Calculated properties

[HSE06] AlGa2InSb4 [P-42m]: mean atomic volume = 30.5 Å³/atom
[SevenNet-0 (machine-learned potential)] pyrite-type lead(IV) oxide, +1% strain applied along the [111] axis: mean atomic volume = 13.6 Å³/atom [experimental value: unstrained PbO2 (P42/mnm): volume = 13.87 Å³/atom (diffraction)]
[SCAN+rVV10] SrMgGa4 [P6/mmm]: mean atomic volume = 21.0 Å³/atom
[SCAN] Ag2ZnSnS4 [I-42m]: mean atomic volume = 22.7 Å³/atom
[CHGNet 0.3.0 (machine-learned potential)] cadmium gallate spinel, at a pressure of 4 GPa: mean atomic volume = 11.6 Å³/atom
[PBEsol] Cu3Ni2PtRh2 [Cm]: mean atomic volume = 12.2 Å³/atom
[r2SCAN] AlCu2Se4Tl [Fmm2]: mean atomic volume = 23.6 Å³/atom
[PBE+U] FeLuMn6O12 [C2/m]: mean atomic volume = 10.5 Å³/atom
[r2SCAN] VTi2Si3C6 [P3m1]: mean atomic volume = 11.5 Å³/atom
[PET-OMAD-S (machine-learned potential)] r-Al2Ti, ε_biax = +3% in the (001) plane: mean atomic volume = 16.2 Å³/atom [experimental value: unstrained Al2Ti (Cmmm): volume = 16.09 Å³/atom (diffraction)]
[r2SCAN] Al2GaLa2Sn [Ama2]: mean atomic volume = 25.7 Å³/atom
[r2SCAN+rVV10] CrCu7 [Fm-3m]: mean atomic volume = 11.8 Å³/atom